Simulation summary

| formula | symmetry | case | theory | remark | result | experiment |
|---|---|---|---|---|---|---|
| ScIrCoIn | F-43m, #216 | - | GAM | - | C44 104.8 GPa; Poisson's ratio from the Hill-averaged bulk and shear moduli 0.262; isotropic aggregate VP 4.811 km/s; speed of sound (shear waves, polycrystal) 2.732 km/s; Debye temperature from elastic wave velocities 356.7 K | - |
| Be2Si2As3P | C2 | - | PBEsol | - | direction-averaged hole mass mh (harmonic mean) 0.256 m₀; isotropic shear modulus μ (Hill approximation) 61.41 GPa; Young's modulus (Voigt–Reuss–Hill average) 148.8 GPa; frequency of the highest optical mode at Γ in the computed cell 575.4 1/cm; mixing energy relative to BeSiP2 and BeSiAs2 in the I-42d structure 3.423 meV/atom; Poisson's ratio from the Hill-averaged bulk and shear moduli 0.212 | - |
| WRu3 | P63/mmc, #194 | - | HSE06 | - | mean atomic volume 13.8 Å³ per atom | - |
| HgMg3S2Te2 | P3m1, #156 | - | r²SCAN | - | heat of formation -1.03 eV/atom | - |
| AgAu | P4/nmm, #129 | - | WC | doubtful | average Fermi velocity 11.70 10⁵ m/s | - |
| Li2CaSiS4 | I-42m | - | TASK | - | direction-averaged hole mass mh (harmonic mean) 0.744 m₀ | - |
| ordered In0.5Ga0.5S | R3m, #160 | - | HSE06+D3(BJ) | - | calculated energy gap 1.94 eV | - |
| MgYScNi2 | I-4m2, #119 | keeping the MgYScPt2 lattice | r²SCAN | without LO-TO splitting | highest Γ-point phonon frequency 319 1/cm | - |
| RbKPdBr4 | Pmmm, #47 | under 6 GPa | LDA | without LO-TO splitting | highest Γ-point phonon frequency 282 1/cm | - |
| TiNb5N6 | P-62m | - | PBEsol | - | bulk elastic modulus 333 GPa | - |
| AlPdNiIn | F-43m, #216 | - | HSE06 | - | bulk elastic modulus 147 GPa | - |
| BaSbO3 | R-3, #148 | - | evGW@r2SCAN | - | calculated minimum direct band gap 3.174 eV | BaSbO3 (breathing-distorted cubic perovskite, Fm-3m): smallest direct gap 2.54 eV (powder, 300 K, diffuse reflectance spectroscopy) |
| ZrPtGa | P63/mmc, #194 | uniaxial ε_[11-20] = +1.5%, ε⊥ = 0 | PBEsol | - | minimum optical phonon frequency ω_min at the Γ point (imaginary modes negative) 58.00 1/cm | - |
| ScGa2 | P6/mmm | - | AM05 | - | density of states within about 0.2 eV of the Fermi energy 0.381 states/eV per atom; average Fermi velocity 5.701 10⁵ m/s | - |
| NaAg3ZrSe4 | P-43m, #215 | ε_biax = -2% in the (111) plane | HSE06 | - | calculated minimum direct band gap 2.641 eV | - |
| MnGa | Pm-3m, #221 | - | PBEsol+DMFT | - | maximum PM-phase persistent d-shell moment 2.902 μ_B; highest instantaneous on-site magnetic moment of the d electrons 3.211 μ_B | - |
| Sr2Cd4AlInSi2 | C2 | at 1.5 GPa | OFR2 | - | mean atomic volume 22.7 Å³ per atom | - |
| Rb2NaTcO4 | I-4, #82 | - | revPBE0 | - | calculated energy gap 2.75 eV | - |
| La3AuCu2 | P4/mmm, #123 | - | vdW-DF2 | doubtful | density of states within about 0.2 eV of the Fermi energy 0.996 states/eV per atom | - |
| Mo7Al | Cmmm, #65 | - | PET-OMat-S (machine-learned potential) | - | heat of formation -0.01 eV/atom | - |
| SnGe2O6 | Ima2, #46 | keeping the SnSi2O6 lattice | HSE06 | - | calculated minimum direct band gap 4.527 eV | - |
| half-Heusler MgPtSb | - | - | r²SCAN | - | mean atomic volume 20.8 Å³ per atom | - |
| HfNb3CN3 | Pm-3m | - | PBEsol+DMFT | - | maximum PM-phase persistent d-shell moment 0.115 μ_B; highest instantaneous on-site magnetic moment of the d electrons 1.621 μ_B; quasiparticle mass renormalisation 1.104 | - |
| PoGa2S4 | I4/m, #87 | +3.6% (001) biaxial strain, out-of-plane dimension fixed | PBEsol | - | E_strain 6.278 meV/atom; average in-plane normal stress (+ tensile, − compressive) 1.056 GPa | - |
| PtSi2 | Fm-3m, #225 | - | HSE06 | - | density of states within about 0.4 eV of the Fermi energy 0.224 states/eV per atom | - |
| ScSbSe | P4/nmm, #129 | - | HISS+SOC | - | mean atomic volume 24.1 Å³ per atom | - |
| Cd3HgS3Se | R3m, #160 | - | PBEsol | without LO-TO splitting | highest Γ-point phonon frequency 275 1/cm | - |
| TiSiO4 | I-4m2, #119 | - | MS2 | doubtful | direction-averaged hole mass mh (harmonic mean) 3.726 m₀ | - |
| HfSnS4 | Pnc2 | - | r²SCAN | - | mean atomic volume 22.2 Å³ per atom | - |
| Ag2SbAlS4 | I-4, #82 | - | BEEF-vdW | - | minimum optical phonon frequency ω_min at the Γ point (imaginary modes negative) 19.34 1/cm | - |
| Hf2Ru6B | Fm-3m, #225 | - | PBEsol | - | mean atomic volume 14.0 Å³ per atom | - |
| Cu2CdGeS3Se | Cm, #8 | - | r2SCAN+SOC | - | calculated minimum direct band gap 0.616 eV | - |